Simulation summary

Crystal & Space group & Case & Method & Remark & Result & expt. \\
\hline
AlSb (aluminium antimonide) & P4/mmm, tetragonal & - & r2SCAN & - & formation energy 0.31 eV/atom & AlSb (F-43m): formation enthalpy -50.4 kJ/mol (298 K, tabulated standard enthalpy) \\
Mn3Ge & Pm-3m & - & PBEsol & - & net magnetic moment 1.25 μB/atom & Mn3Ge (D0_22, I4/mmm): saturation moment per atom 0.23 μB (298 K, composition Mn3.4Ge) \\
BiSbSe$_{3}$ & R3m, rhombohedral & - & MACE-MPA-0+D3(BJ) (machine-learned potential) & without LO-TO splitting & highest zone-center phonon frequency 202 cm-1 & - \\
Mo$_{3}$WSi$_{8}$ & Immm, orthorhombic & - & LDA & - & density of states within about 0.4 eV of the Fermi level 0.129 states/eV per atom & - \\
CoNiGeSi & P4mm, tetragonal & - & PBEsol & doubtful & density of states within about 0.2 eV of the Fermi level 0.505 states/eV per atom & - \\
YPtAl & P$\bar{6}$2m, hexagonal & constrained to the YPtIn lattice & PBEsol & - & density of states within about 0.2 eV of the Fermi level 0.717 states/eV per atom & - \\
Ga$_{2}$BC$_{2}$ & I4/mmm, tetragonal & - & PBEsol & - & density of states within about 0.2 eV of the Fermi level 0.151 states/eV per atom & - \\
Ga8Se5S3 & P3m1 & - & SevenNet-0+D3(BJ) (machine-learned potential) & - & bulk modulus 27 GPa & - \\
GeSi$_{2}$N$_{4}$ & R3m, rhombohedral & at 7.5 GPa & HSE06@PBE & - & computed band gap 4.09 eV & - \\
HfSi$_{6}$C$_{7}$ & R3m, rhombohedral & - & PBEsol & - & computed band gap 0.94 eV & - \\
NiCuSn & P3m1, trigonal & - & r2SCAN & - & density of states within about 0.2 eV of the Fermi level 0.554 states/eV per atom & - \\
Al$_{4}$PAs$_{2}$Sb & P3m1, trigonal & - & revPBE+D3(BJ) & - & mean electron effective mass 0.22 m_e & - \\
HfPtSe2Te2 & P2/m & - & rVV10 & - & volume 27.4 Å³/atom & - \\
Ti$_{2}$N$_{2}$O & Cmc2$_{1}$, orthorhombic & - & PBE & doubtful & hole mass (harmonic mean over directions) 1.826 m_e & - \\
cubic antiperovskite Sr$_{3}$NBi & - & - & PBEsol & without LO-TO splitting & highest zone-center phonon frequency 230 cm-1 & - \\
MgSc2Se4 & - & sheet & PBEsol & - & mean distance to the nearest neighbour 2.536 Å; height between the outermost atoms 9.821 Å; lattice constant a 4.089 Å; mean distance from the Sc site to its 4 nearest neighbours 2.556 Å & - \\
YSc$_{4}$GaN$_{6}$ & P4mm, tetragonal & -2% strain applied along the [001] axis & SevenNet-l3i5+D3(BJ) (machine-learned potential) & - & energy relative to the unstrained cell 3.498 meV/atom; uniaxial stress, positive in tension -5.377 GPa & - \\
half-Heusler TaFeSb & - & - & WC & - & lowest optical phonon at the zone centre (negative if imaginary) 184.0 cm⁻¹ & - \\
stannite Cu$_{2}$HgSnSe$_{4}$ & I$\bar{4}$2m, tetragonal & - & r2SCAN & - & formation energy -0.33 eV/atom & - \\
Ca$_{2}$TiSiO$_{6}$ & Fm$\bar{3}$m, cubic & - & r2SCAN & - & formation energy -3.28 eV/atom & - \\
half-Heusler HfNiSi & - & biaxially strained by -1.5% in the (001) plane & PBE0 & - & computed band gap 1.52 eV & - \\
Pb$_{2}$TiTaO$_{6}$ & P4/mmm, tetragonal & - & PBE & - & formation energy -2.25 eV/atom & - \\
HfZrS$_{4}$ & P$\bar{4}$m2, tetragonal & - & PBE & - & volume 20.6 Å³/atom & - \\
fluorite-type cobalt disilicide & - & (001) in-plane biaxial strain of +1.6%, no out-of-plane cell relaxation & WC & - & density of states within about 0.2 eV of the Fermi level 0.354 states/eV per atom; mean Fermi velocity 7.303 10⁵ m/s & - \\
wurtzite zinc monoxide & - & - & SevenNet-l3i5 (machine-learned potential) & - & formation energy -1.44 eV/atom & formation enthalpy -349.6 kJ/mol \\
Ag$_{5}$PdSn$_{2}$ & Pmm2, orthorhombic & - & r2SCAN+rVV10 & doubtful: it includes the strain energy of another functional's geometry & formation energy -0.07 eV/atom & - \\
CdIn$_{2}$GeO$_{6}$ & P$\bar{6}$m2, hexagonal & at 4 GPa & PBE & - & density of states within about 0.2 eV of the Fermi level 0.087 states/eV per atom & - \\
MnFePd$_{3}$Pt$_{3}$ & Amm2, orthorhombic & - & LDA & - & net magnetic moment 1.06 μB/atom & - \\
Ta$_{2}$PbS$_{6}$ & - & atomically thin sheet & PBEsol & - & computed band gap 0.00 eV & - \\
Ru$_{5}$NiGe$_{3}$Si$_{3}$ & Imm2, orthorhombic & under uniaxial strain of +2.4% in the [010] direction, other dimensions fixed & PBEsol & - & density of states within about 0.4 eV of the Fermi level 0.432 states/eV per atom; energy relative to the unstrained cell 7.160 meV/atom; uniaxial stress, positive in tension 7.318 GPa & - \\
cubic SrRuO3 & Pm-3m & - & r2SCAN & - & net magnetic moment 0.42 μB/atom & SrRuO3 (orthorhombic distorted perovskite (GdFeO3 type), Pnma): saturation moment per atom 0.28 μB (high-field magnetization) \\
Ba$_{3}$Cr$_{2}$O$_{7}$ & Cmce, orthorhombic & - & PBE+U & - & largest spin moment on one atom 2.120 μB & - \\